DFT results

formula; symmetry; system; measured; method; volume per atom [Å³ per atom]
zinc-blende CdTe; F-43m; -; volume 34.01 Å³/atom (diffraction); DFT-r2SCAN; 34.9
vaesite (NiS2); -; -; volume 15.24 Å³/atom (135 K, diffraction); DFT-PBEsol; 14.0
beta-Si3N4; -; +1.5% axial strain in the [0001] direction; unstrained Si3N4 (P63/m): volume 10.42 Å³/atom (diffraction); DFT-PBEsol; 10.6
SnGe3O8; Cmmm; -3% axial strain in the [001] direction; -; rigid-ion Morse (force field); 9.9
WMoO6; Pmma; -; -; DFT-PBE; 14.4
Fe3CoNi8; Pmmm; -; -; MACE-MPA-0 (machine-learned potential); 11.2
cubic BaF2; Fm-3m; -; volume 19.86 Å³/atom (diffraction); PET-OMat-S+D3(BJ) (machine-learned potential); 20.3
orthorhombic tridymite (SiO2); C2221; +4.5% axial strain in the [010] direction; unstrained SiO2 (C2221): volume 15.08 Å³/atom (diffraction); non-SCC DFTB (tight binding); 14.2
CaCo2SnO6; R32; under an applied pressure of 3 GPa; -; PET-OMat-S (machine-learned potential); 10.1
tausonite (SrTiO3); -; under an applied pressure of 16 GPa; SrTiO3 (Pm-3m) at ambient pressure: volume 11.85 Å³/atom (diffraction); PET-MAD-S 1.6 (machine-learned potential); 11.0
CoWP; Pnma; +0.5% biaxial strain in the (001) plane; -; DFT-PBE; 12.3
Cd4SSeTe2; Pm; (001) in-plane biaxial strain of +1.2%; -; PET-OMAD-S (machine-learned potential); 30.5
Tl2Ga2SSe3; P3m1; -; -; PBE+D3(BJ); 26.7
InGaTeSe; P2/m; -0.8% axial strain in the [001] direction; -; DFT-PBE; 26.5
Cu3SbSe4; R3m; under an applied pressure of 1.5 GPa; Cu3SbSe4 (I-42m) at ambient pressure: volume 22.59 Å³/atom (diffraction); PET-MAD-S 1.6 (machine-learned potential); 22.1
Nb2SSe2Te; P3m1; -; -; PBE+D3(BJ); 21.5
ZrTiSi2; Pmmm; -; -; DFT-PBEsol; 15.8
Zr3Al3C5; P63/mmc; -1.5% axial strain in the [1-100] direction; -; DFT-PBE; 12.2
alpha-Cr2O3; -; (0001) in-plane biaxial strain of -2%; unstrained Cr2O3 (R-3c): volume 9.64 Å³/atom (diffraction); rigid-ion Morse (force field); 9.6
A15 Nb3Si; Pm-3n; -; Nb3Si (Pm-3m): volume 18.79 Å³/atom (diffraction); PET-OMat-S (machine-learned potential); 16.8
half-Heusler DyPtBi; -; -; -; PET-OMat-S (machine-learned potential); 25.5
GaYN2; P-6m2; -; -; DFT-PBEsol; 14.3
Pb3Ru2S7; C2/m; under an applied pressure of 1 GPa; -; DFT-r2SCAN; 21.3
TlMnHfF7; Cmcm; -; -; PBE+U; 15.7
SiGe; Pmma; (100) in-plane biaxial strain of -3%; -; DFT (LDA); 19.7
Hg4Se3Te; P3m1; -; -; DFT-PBEsol; 30.2
Ge4SSe3; Pm; -1% axial strain in the [100] direction; -; rev-vdW-DF2; 22.9
Cs6NiCdO2; P-6m2; (10-10) in-plane biaxial strain of -1.5%; -; MACE-MPA-0 (machine-learned potential); 48.2
TiSiO4; I41md; (100) in-plane biaxial strain of +0.75%; -; MACE-MPA-0 (machine-learned potential); 9.4
Hf2GeSiO8; Cmmm; -; -; DFT-PBE; 10.8
VCu2Sn; Ama2; -; -; DFT-PBE; 15.1
SmSbTe; P4/nmm; (110) in-plane biaxial strain of +1%; -; MACE-MPA-0 (machine-learned potential); 30.0